Task: estimate the PBEsol result for Ga₄Al₃As₇ [C2, no. 5] (C2 ordering, 62% unlike pairs) (remark: without LO-TO splitting).
Answer: highest-frequency Γ mode without LO–TO splitting 355 cm^-1

Task: estimate the PET-OMat-S (machine-learned potential) result for ZnHgSe₂ [P-4m2, no. 115] (remark: without LO-TO splitting).
Answer: highest-frequency Γ mode without LO–TO splitting 199 cm^-1

Q: What does PET-OMAD-S (machine-learned potential) give for Mg₂Be₃S₄Se [Imm2, no. 44] (remark: without LO-TO splitting)?
A: The highest-frequency Γ mode without LO–TO splitting is 592 cm^-1.

Q: What does MACE-MPA-0 (machine-learned potential) give for K₂HgSiSSe₃ [Cm, no. 8] (remark: without LO-TO splitting)?
A: The highest-frequency Γ mode without LO–TO splitting is 501 cm^-1.

Q: What does SevenNet-0 (machine-learned potential) give for HfVIr₆ [Fm-3m, no. 225] (remark: without LO-TO splitting)?
A: The highest-frequency Γ mode without LO–TO splitting is 157 cm^-1.

Task: estimate the PET-OMat-S (machine-learned potential) result for Fe₃PtNi₄ [C2/m, no. 12] (remark: without LO-TO splitting).
Answer: highest-frequency Γ mode without LO–TO splitting 263 cm^-1

Q: What does MACE-MPA-0 (machine-learned potential) give for Al₃LuSc₂O₉ [P3m1, no. 156] (remark: without LO-TO splitting)?
A: The highest-frequency Γ mode without LO–TO splitting is 818 cm^-1.

Task: estimate the MACE-MPA-0 (machine-learned potential) result for In2Ga3NSb4 [R3m] (remark: without LO-TO splitting).
Answer: highest-frequency Γ mode without LO–TO splitting 541 cm^-1

Task: estimate the PET-OMAD-S (machine-learned potential) result for AlB5N3P3 [Cm] (remark: without LO-TO splitting).
Answer: highest-frequency Γ mode without LO–TO splitting 1029 cm^-1

Q: What does MACE-MPA-0 (machine-learned potential) give for Cu₇Fe [Fm-3m, no. 225] (remark: not the ground state; without LO-TO splitting)?
A: The highest-frequency Γ mode without LO–TO splitting is 240 cm^-1.

Q: What does HSE06 give for aluminium antimonide (AlSb) [Cmcm, no. 63] (remark: without LO-TO splitting)?
A: The highest-frequency Γ mode without LO–TO splitting is 246 cm^-1.
Measurements on AlSb (F-43m) find a highest zone-centre phonon of 319 cm⁻¹ (infrared reststrahlen reflectivity).

Task: estimate the PET-OMat-S (machine-learned potential) result for TaNbAs₂ [Imm2, no. 44] ((001) biaxial strain, ε = -1.2%) (remark: without LO-TO splitting).
Answer: highest-frequency Γ mode without LO–TO splitting 278 cm^-1

Task: estimate the PET-MAD-S 1.6 (machine-learned potential) result for Mg₂Pb₃GeSn₂S₈ [C2/m, no. 12] (remark: without LO-TO splitting).
Answer: highest-frequency Γ mode without LO–TO splitting 288 cm^-1

Q: What does Stillinger-Weber (force field) give for wurtzite ZnTe [P63mc] (remark: without LO-TO splitting)?
A: The highest-frequency Γ mode without LO–TO splitting is 280 cm^-1.
When ZnTe (zinc blende, F-43m) is measured, the highest zone-centre phonon is 177 cm⁻¹ (single crystal, 300 K, off-resonance Raman).

Task: estimate the PET-MAD-S 1.6 (machine-learned potential) result for Ga₂AlAs₂P [Imm2, no. 44] (remark: without LO-TO splitting).
Answer: highest-frequency Γ mode without LO–TO splitting 408 cm^-1

Task: estimate the Stillinger-Weber (force field) result for Hg₂Zn₂SSe₃ [R3m, no. 160] (remark: without LO-TO splitting).
Answer: highest-frequency Γ mode without LO–TO splitting 418 cm^-1

Q: What does MACE-MPA-0 (machine-learned potential) give for rocksalt scandium(III) nitride [Fm-3m, no. 225] (+1% (001) biaxial strain, out-of-plane dimension fixed) (remark: without LO-TO splitting)?
A: The highest-frequency Γ mode without LO–TO splitting is 287 cm^-1.
Experiment gives ScN (Fm-3m) a highest zone-centre phonon of 340.7 cm⁻¹ (film, spectroscopic ellipsometry).

Q: What does PBEsol give for KIrO2 [P-3m1] (remark: without LO-TO splitting)?
A: The highest-frequency Γ mode without LO–TO splitting is 512 cm^-1.

Task: estimate the EAM (force field) result for Co₂Pd₃Ni₄ [C2/m, no. 12] (remark: without LO-TO splitting).
Answer: highest-frequency Γ mode without LO–TO splitting 255 cm^-1

Task: estimate the PET-OMat-S (machine-learned potential) result for HgPb4Se4Te [I4mm] (remark: without LO-TO splitting).
Answer: highest-frequency Γ mode without LO–TO splitting 155 cm^-1

Task: estimate the SevenNet-0 (machine-learned potential) result for CaTl₂Se₂O₈ [R-3m, no. 166] (remark: without LO-TO splitting).
Answer: highest-frequency Γ mode without LO–TO splitting 858 cm^-1

Q: What does MACE-MPA-0 (machine-learned potential) give for Mg₂ZrSnO₆ [R3, no. 146] (remark: without LO-TO splitting)?
A: The highest-frequency Γ mode without LO–TO splitting is 693 cm^-1.

Q: What does Stillinger-Weber (force field) give for a freestanding sheet of tungsten(IV) sulfide (WS₂) (-0.5% in-plane biaxial strain) (remark: without LO-TO splitting)?
A: The highest-frequency Γ mode without LO–TO splitting is 486 cm^-1.

Task: estimate the PET-OMat-S (machine-learned potential) result for PbCdSn₂S₄ [Imma, no. 74] (remark: without LO-TO splitting).
Answer: highest-frequency Γ mode without LO–TO splitting 233 cm^-1

Task: estimate the PBEsol result for CsH₃Cd₂S₂O₁₀ [C2/m, no. 12] (remark: without LO-TO splitting).
Answer: highest-frequency Γ mode without LO–TO splitting 3528 cm^-1

Task: estimate the PBEsol result for SrVAlS₄ [P4/nbm, no. 125] (remark: without LO-TO splitting).
Answer: highest-frequency Γ mode without LO–TO splitting 479 cm^-1

Q: What does r2SCAN+D3(BJ) give for C₁₀H₁₂Br₂CuN₄O₂ [P-1, no. 2] (at a pressure of 1 GPa) (remark: without LO-TO splitting)?
A: The highest-frequency Γ mode without LO–TO splitting is 3233 cm^-1.

Task: estimate the MACE-MPA-0 (machine-learned potential) result for Sc3Hf2NbIr6 [Cmmm] (remark: without LO-TO splitting).
Answer: highest-frequency Γ mode without LO–TO splitting 269 cm^-1

Q: What does PET-OMat-S+D3(BJ) (machine-learned potential) give for C₁₄H₈S₆ [P2₁/c, no. 14] (at a pressure of 1 GPa) (remark: without LO-TO splitting)?
A: The highest-frequency Γ mode without LO–TO splitting is 3193 cm^-1.

Task: estimate the PBEsol result for HfFeIr₂ [P4/mmm, no. 123] (remark: without LO-TO splitting).
Answer: highest-frequency Γ mode without LO–TO splitting 226 cm^-1

Q: What does PET-MAD-S 1.6 (machine-learned potential) give for Nb3Pt2 [I4/mmm] (remark: without LO-TO splitting)?
A: The highest-frequency Γ mode without LO–TO splitting is 203 cm^-1.

Q: What does PBEsol give for BaCuPb₂ [Cmcm, no. 63] (remark: without LO-TO splitting)?
A: The highest-frequency Γ mode without LO–TO splitting is 160 cm^-1.